Computed values

Crystal & Space group & Case & lab value & Theory & Cell volume per atom [Å³/atom] \\
\hline
orthorhombic Pt5PdGe2Si & Amm2 & - & - & SevenNet-0 (machine-learned potential) & 15.6 \\
Nb & Im-3m & - & volume = 18.56 Å³/atom (diffraction) & DFT-LDA & 17.1 \\
orthorhombic ordered Ge0.5Si0.5O2 & Cmmm & -0.8% [100] uniaxial strain & - & DFT (PBEsol) & 8.6 \\
hexagonal Cd3BiSbAs2 & P-6m2 & - & - & PET-OMat-S (machine-learned potential) & 35.2 \\